Computed values

With PBEsol, we obtain for Cs2AgSbCl6 double perovskite (#225) a lattice constant a of 10.57 Å, a density of 3.987 g/cm³, a mean distance to the nearest neighbour of 2.859 Å and a mean distance from Cs to its 12 nearest neighbours of 3.736 Å. Experimentally, it has a = 10.664 Å (213 K, diffraction).

With PBE, we obtain for B3As2Sb (Cm) a lattice constant a of 6.096 Å, a lattice constant b of 10.56 Å and a lattice constant c of 6.096 Å.

Calculations on Ga8Te4Se3S (P3m1) with PBE+D3(BJ) yield a lattice constant a of 3.918 Å and a lattice constant c of 32.26 Å.

Calculations on Pb substituting for In in PrPt4In (F-43m) (1 in 4) with PBEsol yield a lattice constant a of 7.588 Å, a mean distance from the doped site to its 16 nearest neighbours of 3.194 Å and a change in volume per atom of 0.651 %.

Calculations on Mg3Zn5S8 (#6) with r2SCAN yield a lattice constant a of 6.718 Å, a lattice constant b of 3.875 Å and a lattice constant c of 12.70 Å.

With PBE, we obtain for Ge substituting for N in ScN (I4/mmm) (under -3% of biaxial strain in the (001) plane, 12.5% Ge) a lattice constant a of 3.094 Å, a lattice constant c of 4.834 Å, a mean distance from the doped site to its 6 nearest neighbours of 2.389 Å and a change in volume per atom of 5.052 %.

With r2SCAN, we obtain for cubic MnZrF6 (#225) a lattice constant a of 8.235 Å. As measured, it has a = 8.177 Å (300 K, powder X-ray diffraction).

Calculations on MoSSe (#156) with PBE+D3(BJ) yield a lattice constant a of 3.212 Å and a lattice constant c of 24.82 Å. Experiment gives MoSSe (P3m1) a = 3.25 Å (film, 1 layer, 13 K, STM height profile).

With PBEsol, we obtain for O substituting for F in PbF2 (R-3m) (under -3% of biaxial strain in the (111) plane, 1 in 16) a lattice constant a of 4.041 Å, a lattice constant c of 10.51 Å, a mean distance from the doped site to its 10 nearest neighbours of 2.733 Å and a change in volume per atom of -0.709 %.

With PBE, we obtain for VMoN2 (#194) a lattice constant a of 2.794 Å and a lattice constant c of 11.03 Å.

Calculations on HfTa2C3 (#139) with r2SCAN yield a lattice constant a of 3.196 Å and a lattice constant c of 13.53 Å.

With PBE, we obtain for a zinc-on-silicon substitution (Zn_Si) in Pd2GeSi (#26) (1-in-8 replacement) a lattice constant a of 3.462 Å, a lattice constant b of 6.340 Å, a lattice constant c of 5.768 Å, a mean distance from the doped site to its 8 nearest neighbours of 2.711 Å and a change in volume per atom of -0.007 %.

With r2SCAN+D3(BJ), we obtain for MoSTe (#186) a lattice constant a of 3.346 Å, a lattice constant c of 13.09 Å, a density of 6.685 g/cm³, a mean distance to the nearest neighbour of 2.518 Å and a mean spacing of the layers of 6.546 Å.

With r2SCAN, we obtain for an indium-on-cadmium substitution (In_Cd) in rocksalt CdO (x_In = 6.25%) a lattice constant a of 4.732 Å, a mean distance from the doped site to its 6 nearest neighbours of 2.237 Å and a change in volume per atom of 0.453 %.

Calculations on Ge substituting for Sb in zinc-blende InSb (F-43m) (1 in 16) with PBEsol yield a lattice constant a of 6.490 Å, a mean distance from the doped site to its 4 nearest neighbours of 2.625 Å and a change in volume per atom of -1.361 %.

With PBE, we obtain for Hg2PBr (#160) a lattice constant a of 4.396 Å and a lattice constant c of 22.80 Å.

Calculations on a niobium-on-zirconium substitution (Nb_Zr) in Ba2ZrSnO6 (#123) (1-in-4 replacement) with r2SCAN yield a lattice constant a of 4.177 Å, a lattice constant c of 8.345 Å, a mean distance from the doped site to its 6 nearest neighbours of 2.013 Å and a change in volume per atom of 0.284 %.

With PBE, we obtain for SnSiO4 (#65) a lattice constant a of 6.331 Å, a lattice constant b of 6.503 Å, a lattice constant c of 2.978 Å, a density of 5.711 g/cm³, a mean distance to the nearest neighbour of 1.858 Å and a shortest distance between two atoms of 1.785 Å.

With PBEsol, we obtain for a (001) slab of ZrO2 (≈8-Å-thick layer) a lattice constant a of 6.864 Å, a lattice constant b of 6.864 Å, a mean distance to the nearest neighbour of 2.006 Å and a height between the outermost atoms of 6.428 Å.

With PBEsol, we obtain for Au substituting for Cu (next to 2 Al, 6 Cu and 4 Ni) in NiCu2Al (P2/m) (under +3.6% of biaxial strain in the (010) plane (on the ordered crystal's own axes), 12.5% Au) a lattice constant a of 4.321 Å, a lattice constant b of 2.660 Å, a lattice constant c of 4.450 Å, a mean distance from the doped site to its 12 nearest neighbours of 2.646 Å and a change in volume per atom of 2.014 %.

With PBE, we obtain for WIrO4 (#65) a lattice constant a of 6.603 Å, a lattice constant b of 6.758 Å, a lattice constant c of 3.048 Å, a density of 10.74 g/cm³, a mean distance to the nearest neighbour of 1.987 Å and a shortest distance between two atoms of 1.942 Å.

Calculations on KInS2 (#166) with r2SCAN yield a lattice constant a of 3.901 Å, a lattice constant c of 21.86 Å, a density of 3.769 g/cm³, a mean distance to the nearest neighbour of 2.790 Å and a shortest distance between two atoms of 2.666 Å. In experiments on it, a = 3.875, c = 21.794 Å (α-NaFeO2 type, normal conditions, quenched high-pressure phase).

Calculations on Cu substituting for Zn (next to 3 S and 1 Se) in Zn2SSe (P3m1) (under +3% of biaxial strain in the (0001) plane, 1 in 18) with PBE yield a lattice constant a of 4.067 Å, a lattice constant c of 6.356 Å, a mean distance from the doped site to its 4 nearest neighbours of 2.421 Å and a change in volume per atom of -0.397 %.

Calculations on a strontium-on-actinium substitution (Sr_Ac) in AcCl3 (#176) (x_Sr = 25%) with r2SCAN yield a lattice constant a of 7.721 Å, a lattice constant c of 4.535 Å, a mean distance from the doped site to its 9 nearest neighbours of 3.058 Å and a change in volume per atom of -0.419 %.